Simulation summary

DFT-r2SCAN gives Na₃PdRh₃O₈ (R3̄m, no. 166) a volume of 11.5 Å³/atom. DFT-r2SCAN gives MnAu₂Zn₅ (I4/mmm, no. 139) a volume of 14.9 Å³/atom. DFT-r2SCAN predicts that CsAlCr₂O₈ (C2/m, no. 12) has a volume of 16.4 Å³/atom. DFT-r2SCAN predicts that Rb₃Na₂PbF₉ (P3̄m1, no. 164) has a volume of 17.2 Å³/atom. DFT-r2SCAN gives MgCo₂S₄ (Fd3̄m, no. 227) a volume of 16.6 Å³/atom. DFT-r2SCAN gives Cu₂RhF₆ (Pnnm, no. 58) a volume of 12.8 Å³/atom. DFT-r2SCAN predicts that PbCuScSe₃ (Cmcm, no. 63) has a volume of 22.5 Å³/atom. DFT-r2SCAN gives Y₂Ti₂Ge₂C (I4/mmm, no. 139) a volume of 18.7 Å³/atom. DFT-r2SCAN predicts that Ba₂SrIn₂ (P4/mbm, no. 127) has a volume of 43.5 Å³/atom. DFT-r2SCAN gives NaRa₂ReO₆ (Fm3̄m, no. 225) a volume of 15.0 Å³/atom. DFT-r2SCAN gives LaAg₃In₂ (Cmmm, no. 65) a volume of 22.7 Å³/atom. DFT-r2SCAN predicts that YMo₂Fe₂ (I4/mmm, no. 139) has a volume of 16.9 Å³/atom. r²SCAN+U gives Ba2MnPoO6 (Fm-3m) a volume of 14.2 Å³/atom. r²SCAN+rVV10 predicts that Y₆P₂Te₃Se (C2/m, no. 12) has a volume of 25.9 Å³/atom. DFT-r2SCAN predicts that Ag₃BiF₈ (P2, no. 3) has a volume of 18.6 Å³/atom. DFT-r2SCAN predicts that YbOs2P2 (I4/mmm) has a volume of 15.7 Å³/atom. DFT-r2SCAN predicts that Cu₅AuZn₆ (Cmmm, no. 65) has a volume of 13.0 Å³/atom. DFT-r2SCAN predicts that TiRhGe (Pnma, no. 62) has a volume of 15.1 Å³/atom. DFT-r2SCAN predicts that VFe₂Ir (P4/mmm, no. 123) has a volume of 12.8 Å³/atom. DFT-r2SCAN gives TbRhIn₅ (P4/mmm, no. 123) a volume of 22.8 Å³/atom. Experimentally, TbRhIn5 (P4/mmm) has a volume of 22.48 Å³/atom (293 K, diffraction). r²SCAN+U gives Rb3FeF6 (Fm-3m) a volume of 18.8 Å³/atom. r²SCAN+U gives Ba₂NiTaO₆ (Fm3̄m, no. 225) a volume of 13.1 Å³/atom. DFT-r2SCAN gives AgBi₃O₆ (P2/m, no. 10) a volume of 15.3 Å³/atom. DFT-r2SCAN gives Sc₄Sb₂TeSe (P2/m, no. 10) a volume of 24.2 Å³/atom. DFT-r2SCAN predicts that La₈Co₂In₃ (Pmn2₁, no. 31) has a volume of 29.4 Å³/atom. DFT-r2SCAN predicts that LaScP (I4/mmm, no. 139) has a volume of 23.8 Å³/atom. DFT-r2SCAN predicts that LaNi₉In₂ (P4/mbm, no. 127) has a volume of 13.8 Å³/atom. DFT-r2SCAN gives Zr₂Ti (Pnma, no. 62) a volume of 21.5 Å³/atom. DFT-r2SCAN gives V₂MoIr (P4/mmm, no. 123) a volume of 14.0 Å³/atom. r²SCAN+rVV10 gives CeGdSbI₂ (P3m1, no. 156) a volume of 36.8 Å³/atom. DFT-r2SCAN gives Y₃CoPt (P2₁/c, no. 14) a volume of 23.4 Å³/atom. r²SCAN+U gives Cu4W3MoO16 (P1) a volume of 11.2 Å³/atom.